First-principles data

Calculations on Ag3Rb2CsP2 (space group R-3m, No. 166) with DFT (PBEsol) (remark: doubtful) yield a total (electronic + ionic) dielectric constant of 12.3.
Calculations on GaAgCa2Se4 (space group I-42m, No. 121) with DFT (PBEsol) yield a total (electronic + ionic) dielectric constant of 8.6.
As measured, SrY2O4 (Pnma) has a static permittivity of 15.4 (polycrystal, microwave measurement at 11 GHz). With DFT (PBEsol), we obtain for strontium yttrium oxide (space group Cmcm, No. 63) a total (electronic + ionic) dielectric constant of 19.1.
With DFT (PBEsol), we obtain for ordered AlP0.25As0.25Sb0.5 (space group Cm, No. 8) (remark: doubtful) a total (electronic + ionic) dielectric constant of 12.6.